| Formula | Space group | System | Functional | Result | measured |
|---|---|---|---|---|---|
| Th2NiC2 | I4/mmm, no. 139 | - | r2SCAN+rVV10 | formation energy per atom -0.5 eV per atom | - |
| KNi2Cu2Sn2(0001) surface | R-3m, no. 166 | - | r²SCAN | workfunction 1.8 eV | - |
| HfO2: monoclinic HfO2 with 1 Ti and 2 H added, and 1 Hf removed, structure 2f249c | - | - | PBEsol | energy referenced to the starting point -0.16 eV | - |
| BaCrO4 | I-42m | - | HSE06 | calculated band-gap energy 3.9 eV | BaCrO4 (Pnma): band gap 2.63 eV (powder, UV-visible diffuse reflectance) |
| Na5TeCl3 | Cm, no. 8 | - | r2SCAN+rVV10 | atomic volume 27 A^3/atom | - |
| thorium nitride bromide(001) surface | P4/nmm, no. 129 | - | r2SCAN+D4 | surface energy 0.2 J m⁻² | - |
| RhSn | P213 | - | r²SCAN | formation energy per atom -0.5 eV per atom | - |
| SrCuSi | P63/mmc | (10-12) surface | r²SCAN | workfunction 3.5 eV | - |
| AgSnF7 | P-1 | - | HSE06 | calculated direct gap Eg^dir 3.21 eV | - |
| Lu2YPt | Pnma, no. 62 | - | BEEF-vdW | net spin moment 0.0 Bohr magnetons per atom | - |
| LuTeI | Pmmn, no. 59 | - | HSE06 | calculated band-gap energy 2.0 eV | - |
| SrPd5 | P6/mmm | (20-21) surface | r²SCAN | workfunction 4.0 eV | - |